Simulation summary

Task: estimate the MACE-MPA-0 (machine-learned potential) result for tetragonal Sr₂ZrRuO₆ (P4/mmm) (remark: not the ground state).
Answer: cell volume per atom 13.8 Å³ per atom

Q: What does rVV10 give for trigonal ordered MoSSe₀.₅Te₀.₅ (P3m1) ((0001)-plane biaxial strain: +0.5%) (remark: doubtful: the gap is so narrow that the bands may be inverted)?
A: The average electron effective mass is 0.74 m_e.

Task: estimate the rev-vdW-DF2 result for trigonal WMo₂Te₆ (P3m1).
Answer: cell volume per atom 25.6 Å³ per atom

Q: What does DFT-PBE give for monoclinic ordered Mn₂Ga₀.₅Al₀.₅P₂ (C2/m)?
A: The cell volume per atom is 13.2 Å³ per atom.

Task: estimate the PBE+U result for Ba2La2Mn4O11 (Cmmm).
Answer: lattice parameter a 8.266 Å, b lattice parameter 15.72 Å and cell parameter along the c axis 3.904 Å
Measurements on it find a = 8.19, b = 15.47, c = 3.86 Å (neutron powder diffraction, on the paper's own axes).

Task: estimate the MACE-MPA-0 (machine-learned potential) result for rhombohedral B₂NAs (R3m).
Answer: lowest Γ-point phonon frequency excluding acoustic modes (imaginary reported as negative) 256.7 cm^-1

Q: What does DFT-HSE06 give for InBN2 (P-4m2)?
A: The theoretical minimum direct band gap is 1.995 eV.

Q: What does PBE+D3(BJ) give for delafossite LaCuO₂ (R3̄m) (remark: without LO-TO splitting)?
A: The highest optical phonon frequency at Γ is 636 cm^-1.
In the lab, it shows a highest zone-centre phonon of 652 cm⁻¹ (3-layer polytype, powder, Raman).